Simulation summary

Within DFT-HSE06, MgAgCl₃ (P3̄1m, trigonal) ((112̄0) plane strained biaxially by -1.2%) is found to have a calculated lowest direct bandgap of 4.684 eV.
ZnGeP₂ (ZGP) (P4̄m2, tetragonal) was studied in DFT-HSE06, where its calculated lowest direct bandgap equals 1.158 eV. As measured, ZnGeP2 (I-42d) has a smallest direct gap of 2.34 eV (300 K, reflectance spectra).
Within RS-DDH, BaSrCa₂P₂O (I4mm, tetragonal) is found to have a calculated lowest direct bandgap of 1.650 eV.
Within DFT-HSE06, LuNbO₄ (lutetium niobate) (Cmc2₁, orthorhombic) is found to have a calculated lowest direct bandgap of 4.822 eV, a harmonic average of the effective mass of holes over crystal directions of 1.882 m0, a Hill shear modulus of 65.51 GPa, a Hill-averaged Young's modulus of 164.1 GPa, a Poisson's ratio (Voigt–Reuss–Hill average) of 0.253 and a longitudinal wave velocity of the polycrystalline aggregate of 5.298 km s⁻¹.
Within HSEsol, SiGe (P-3m1) is found to have a calculated lowest direct bandgap of 0.733 eV.
Within RS-DDH, NaBaSF (P4/nmm) (+3.6% uniaxial strain along [001], other dimensions held) is found to have a calculated lowest direct bandgap of 5.146 eV.
SrCdAsI (R3̄m, rhombohedral) ((0001) plane strained biaxially by -2%) was studied in r²SCAN+D3(BJ), where its calculated lowest direct bandgap equals 1.337 eV.
LuMgPO (R3̄m, rhombohedral) was studied in HSE12, where its calculated lowest direct bandgap equals 2.992 eV.
CaV₂O₆ (calcium metavanadate) (C2/m, monoclinic) was studied in DD-RSH-CAM, where its calculated lowest direct bandgap equals 6.399 eV.
MgAl₂TiO₆ (R3, rhombohedral) (uniaxial strain ∥ [0001]: -2.4%) was studied in DFT-HSE06, where its calculated lowest direct bandgap equals 5.258 eV, its strain-induced change in total energy equals 5.554 meV atom⁻¹ and its stress along the uniaxial loading direction (positive for tension) equals -7.989 GPa.
ordered Ca₀.₈Ba₀.₂Te (I4/mmm, tetragonal) was studied in DFT-PBEsol, where its calculated lowest direct bandgap equals 1.282 eV.
Within HLE17, KIF₂ (P6₃/mmc, hexagonal) ((101̄0) plane strained biaxially by -3%) is found to have a calculated lowest direct bandgap of 2.589 eV.
Within DFT-HSE06, ordered SrTe₀.₂₅Se₀.₇₅ (P4/mmm, tetragonal) is found to have a calculated lowest direct bandgap of 2.751 eV.
Within DD-r²SCANH, cubic Cs2NaAlF6 (Fm-3m) (+2% biaxial strain in the (001) plane, other dimensions held) is found to have a calculated lowest direct bandgap of 12.34 eV.
Within PBEsol0+SOC, LiCa₂AgF₆ (R3, rhombohedral) is found to have a calculated lowest direct bandgap of 5.837 eV.
Within r²SCAN+rVV10, La₂O₃ (lanthana) (R3̄, rhombohedral) is found to have a calculated lowest direct bandgap of 4.156 eV. Experimentally, La2O3 (C-form, Ia-3) has an optical gap of 5.6 eV (film, onset of strong absorption, UV absorption edge).
Within GW (G0W0@HSE06), LiBGeO₄ (I4̄, tetragonal) (constrained to the LiBSiO₄ lattice) is found to have a calculated lowest direct bandgap of 8.949 eV.
CaGa2P2O7 (R32) (on the lattice of CaGa2As2O7) was studied in DFT-HSE06, where its calculated lowest direct bandgap equals 4.500 eV.
Within GW (G0W0@PBEsol), α-silver gallium oxide (R3̄m, rhombohedral) is found to have a calculated lowest direct bandgap of 3.100 eV. In experiments on AgGaO2 (Pna21), the band gap is 2.2 eV (powder).
Within DFT-PBEsol, SrYAuS₃ (Cmcm, orthorhombic) is found to have a calculated lowest direct bandgap of 1.518 eV.
AgRbK₂OI₂ (I4mm, tetragonal) was studied in DFT-HSE06, where its calculated lowest direct bandgap equals 3.098 eV.
RbKInF5 (Pmmm) was studied in DFT-HSE06, where its calculated lowest direct bandgap equals 6.834 eV.
GaAl₃BP₅ (R3m, rhombohedral) ((0001) plane strained biaxially by +2%) was studied in DD-PBE0, where its calculated lowest direct bandgap equals 1.436 eV.
Within DFT-HSE06, PbB2SiO6 (R-3) (on the lattice of PbB2GeO6) is found to have a calculated lowest direct bandgap of 5.885 eV.